Calculated properties

Within PET-MAD-S 1.6 (machine-learned potential), wurtzite InN [P63mc] (+2.4% uniaxial strain along [11-20]) is found to have a volume per atom of 16 Å³ per atom. In experiments on unstrained InN (P63mc), the volume is 15.39 Å³/atom (diffraction).
Within DFT-PBEsol, rock-salt SrTe [Fm-3m] is found to have an a-axis lattice constant of 6.615 Å, a mass per unit volume of 4.939 g/cm³, a mean nearest-neighbour distance of 3.307 Å and an average distance from Te to its 6 nearest neighbors of 3.307 Å. Measurements on it find a = 6.65 Å (rock salt) and a density of 4.83 g/cm³ (rock-salt).
rhombohedral MoTaC2 [R3m, No. 160] was studied in DFT-PBEsol, where its directionally averaged resistivity–mean free path product equals 9.861 10⁻¹⁶ Ω m², its ρλ perpendicular to the c-axis equals 10.52 10⁻¹⁶ Ω m², its ρλ along the c-axis equals 8.770 10⁻¹⁶ Ω m², its Poisson's ratio (Voigt–Reuss–Hill average) equals 0.406, its longitudinal sound velocity v_l (polycrystalline) equals 5.708 km s⁻¹ and its transverse acoustic velocity v_T in polycrystalline form equals 2.275 km s⁻¹.
rock-salt PbTe [Fm-3m] was studied in PET-OMat-S (machine-learned potential), where its volume per atom equals 35 Å³ per atom. In experiments on PbTe (Fm-3m), the volume is 33.60 Å³/atom (diffraction).
Within DFT-PBEsol, L21 ScNi2Ga is found to have an a-axis lattice constant of 5.963 Å, a mass per unit volume of 7.271 g/cm³ and a mean nearest-neighbour distance of 2.582 Å. In experiments on it, a = 6.025 Å.
Within PET-OMAD-S (machine-learned potential), B1 BaO (at 3 GPa) (remark: without LO-TO splitting) is found to have a highest Γ-point phonon frequency of 108 cm-1. Experiment gives BaO (Fm-3m) at ambient pressure a highest zone-centre phonon of 146 cm⁻¹ (infrared TO mode).
rock-salt ScS (+0.8% uniaxial strain along [001]) was studied in DFT (r2SCAN), where its volume per atom equals 18 Å³ per atom. In experiments on unstrained ScS (Fm-3m), the volume is 17.23 Å³/atom (diffraction).
Within PET-MAD-S 1.6 (machine-learned potential), CuAg2Sn [Fm-3m] (remark: without LO-TO splitting) is found to have a highest Γ-point phonon frequency of 141 cm-1.
hcp La [P63/mmc] was studied in DFT-PBEsol, where its average Fermi velocity equals 3.583 10⁵ m/s, its Voigt–Reuss–Hill shear modulus equals 13.05 GPa, its Hill-averaged Young's modulus equals 33.72 GPa, its second-order elastic constant C11 equals 47.61 GPa, its second-order elastic constant C12 equals 10.60 GPa and its second-order elastic constant C13 equals 19.22 GPa. As measured, La (dhcp, P63/mmc) has a shear modulus of 14.9 GPa. As measured, La (hcp, P63/mmc) has a Young's modulus of 38.4 GPa.
In2AlAs3 [I-4m2] was studied in DFT-PBEsol, where its volume per atom equals 26 Å³ per atom.
Within PET-MAD-S 1.6 (machine-learned potential), hexagonal close-packed Re (+3% biaxial strain in the (10-10) plane) (remark: without LO-TO splitting) is found to have a highest Γ-point phonon frequency of 123 cm-1.
Within DFT (LDA), tetragonal AlIn2P2As [I-4m2, No. 119] is found to have a CBM effective mass of 0.08 m_0.
cubic ScNi [Pm-3m, No. 221] (at 4 GPa) was studied in r2SCAN+rVV10, where its volume per atom equals 15 Å³ per atom. In the lab, ScNi (Pm-3m) at ambient pressure shows a volume of 15.94 Å³/atom (diffraction).
Within DFT-PBE, zinc-blende AlAs [F-43m, No. 216] (-0.75% biaxial strain in the (110) plane) (remark: without LO-TO splitting) is found to have a highest Γ-point phonon frequency of 352 cm-1. Measurements on unstrained AlAs (zinc blende, F-43m) find a highest zone-centre phonon of 363 cm⁻¹ (Raman).
Within HSE06@PBE, zinc-blende BP (at 5 GPa) is found to have a theoretical energy band gap of 1.9 eV. In experiments on BP (F-43m) at ambient pressure, the band gap is 2.1 eV (indirect).
tetragonal SrBe2N2 [I4/mcm, No. 140] was studied in PET-OMAD-S (machine-learned potential), where its volume per atom equals 12 Å³ per atom. Experiment gives it a volume of 11.93 Å³/atom (diffraction).